First-principles data

LDA predicts that TiW2S2Se4 (space group P3m1) (remark: doubtful: it includes the strain energy of another functional's geometry) has a formation enthalpy of -0.82 eV/atom.
MACE-MPA-0 (machine-learned potential) predicts that ZrMoN2 (space group P-6m2) (remark: doubtful: it relaxed to a cell whose proportions differ from the given one's by over 8%) has a formation enthalpy of -0.87 eV/atom.
In experiments on NbCo2 (Fd-3m), the volume is 12.95 Å³/atom (diffraction). r2SCAN predicts that C15 NbCo2 (space group Fd-3m) has a mean atomic volume of 12.4 Å³ per atom.
PBEsol predicts that Zn3MgSe2Te2 (space group Cmmm) has a computed bandgap energy of 0.00 eV.
PBEsol+DMFT predicts that 1T-NbS2 (space group P-3m1) has a largest persistent d-electron local moment in the paramagnet of 0.162 μ_B, a max. d-shell μ_inst of 1.675 μ_B and a quasiparticle mass enhancement factor m*/mb of 1.115.
Experiment gives unstrained InSb (sphalerite, F-43m) a band gap of 0.18 eV (at Γ). HSE06 gives wurtzite InSb (space group P63mc) (+1.2% uniaxial strain along [0001]) a computed min. direct gap of 0.259 eV and a strain energy Es of 1.284 meV/atom.
PBEsol+D3(BJ) predicts that C3H9ClSi (space group P21/m) (remark: doubtful: it includes the strain energy of another functional's geometry) has a formation enthalpy of -0.34 eV/atom.
r2SCAN gives Sc4Ir3RhPt4Zn4 (space group P-43m) a computed bandgap energy of 0.00 eV.
PBEsol predicts that Hf2ZrTiO8 (space group I-42m) (remark: without LO-TO splitting) has a highest phonon wavenumber at q = 0 (without LO–TO splitting) of 731 cm-1.
rev-vdW-DF2 predicts that Ca2TeSeS2 (space group Pmm2) has a formation enthalpy of -1.39 eV/atom.
PBEsol gives Zn3Se2Te (space group I-4m2) a computed min. direct gap of 0.986 eV.
HSE06 predicts that Ti3RuNb2 (space group P6_3/mmc) has a bulk elastic modulus of 174 GPa.
HSE06 predicts that CoRu7 (space group Fm-3m) has an electronic density of states near the Fermi level (within about 0.2 eV) of 0.785 states/eV per atom.
PBEsol predicts that Co2VTa3 (space group Fmm2) (+1% uniaxial strain along [001]) has a computed bandgap energy of 0.00 eV.
HSE06 gives Zr3TiC2Pb2 (space group P3m1) (remark: without LO-TO splitting) a highest phonon wavenumber at q = 0 (without LO–TO splitting) of 590 cm-1.
PBE0 predicts that Tl2LaAcTe3Se (space group C2/m) (-1% biaxial strain in the (001) plane) has a computed min. direct gap of 2.599 eV.
r2SCAN gives Nb3Si5C8 (space group P3m1) (at 2 GPa) a unit-cell parameter a of 3.173 Å, a unit-cell parameter c of 21.52 Å, a density of 4.560 g cm⁻³, a mean nearest-neighbour (NN) spacing of 1.931 Å, a shortest center-to-vertex distance in the Nb coordination polyhedron of 2.024 Å and a maximum distance from Nb to its first-shell neighbors of 2.205 Å.
optPBE-vdW predicts that Sb4SeS (space group P-3m1) (on the lattice of Bi4SeS) has an electronic density of states near the Fermi level (within about 0.4 eV) of 0.572 states/eV per atom.
PET-OMat-S (machine-learned potential) gives GaIn7P2As6 (space group Pmm2) a bulk elastic modulus of 52 GPa.
When Co0.25Pd0.75 (alloy, Fm-3m) is measured, the magnetic anisotropy constant is 0.07 MJ/m³ (perpendicular film anisotropy Ku = MsHk/2, 50 nm sputtered film on MgO seed, nominal composition, approximate). LDA gives Pd3Co (space group Cmmm) (remark: doubtful) a magnetocrystalline anisotropy energy (positive for an easy axis) of 0.026 meV/atom and a uniaxial magnetocrystalline anisotropy constant Ku (positive for easy axis) of 0.306 MJ/m³.
PBEsol gives Pb3SnHg2Te6 (space group P3m1) an electronic density of states near the Fermi level (within about 0.4 eV) of 0.347 states/eV per atom.
PBEsol predicts that AgRuF6 (space group R-3) (remark: doubtful) has a hole effective mass (harmonic mean over directions) of 3.416 m₀.
HSE06 gives hemusite (MoSnCu6S8) (+5.4% shear strain between [110] and [001]) a computed bandgap energy of 1.69 eV.
PET-OMat-S (machine-learned potential) gives NiMnLi4Ge2S8 (space group Amm2) (remark: without LO-TO splitting) a highest phonon wavenumber at q = 0 (without LO–TO splitting) of 389 cm-1.
PBEsol predicts that AlIn5As4Sb2 (space group P3m1) has a bulk elastic modulus of 52 GPa.
SCAN+rVV10 predicts that MgTlSbBr6 (space group P-31m) (remark: doubtful: it relaxed to a cell whose proportions differ from the given one's by over 8%) has a hole effective mass (harmonic mean over directions) of 1.561 m₀ and an energy relative to the P312 ordering of 36.47 meV/atom.
r2SCAN gives CuMoHf6 (space group Pmmm) an electronic density of states near the Fermi level (within about 0.2 eV) of 1.006 states/eV per atom, a G_VRH of 53.36 GPa, an E_Hill of 139.1 GPa, a ν (Hill average) of 0.304, a polycrystalline longitudinal sound velocity of 3.836 km/s and a speed of sound (shear waves, polycrystal) of 2.036 km/s.
In experiments on unstrained Mg2Si (Fm-3m), the volume is 21.22 Å³/atom (diffraction). BEEF-vdW predicts that Mg2Si (space group Pnma) (+0.8% uniaxial strain along [001]) has a mean atomic volume of 19.8 Å³ per atom.
r2SCAN predicts that ZrSiC2 (space group P3m1) (+1.5% biaxial strain in the (0001) plane, other dimensions held) has a computed min. direct gap of 0.723 eV.
SCAN+rVV10 gives Al2B2PAs3 (space group Cm) (remark: doubtful: it includes the strain energy of another functional's geometry) a formation enthalpy of -0.16 eV/atom.
LDA predicts that CF4 phase II has a computed bandgap energy of 9.50 eV.
GW (G0W0 from PBE) predicts that AgAuCl4 (space group C2/m) (+4.5% uniaxial strain along [001], other dimensions held) has a computed min. direct gap of 3.114 eV.